First-principles data

Formula  Space group  Theory  Result  measured
Gd2Pd4PtHg  No. 123  r2SCAN  bulk modulus 132 GPa  -
RbAgPo  Pnma  r²SCAN+rVV10  calculated Eg^dir 0.15 eV  -
Tl2ThCl6  No. 149  r²SCAN+rVV10  atomic volume 33.0 A^3/atom  -
alpha-PbO2-type SnO2  -  HSE06  calculated Eg^dir 3.13 eV  SnO2 (Pbcn): band gap = 3.74 eV (film, optical transmission)
Hf6CoSb2  P-62m  r2SCAN  net spin moment 0.00 Bohr magnetons per atom  -
SiH3F  No. 14  revPBE+D3  ρ 1.27 g/cm3  -
Sr2MnTiO6  No. 225  r²SCAN+U  atomic volume 11.4 A^3/atom  -
Ta2Os5SiB  No. 26  PBE  ρ 17.83 g/cm3; E_compound − E_competing phases 75 meV/atom; cohesive energy 7.99 eV atom⁻¹; D(EF) 0.66 per eV per atom  -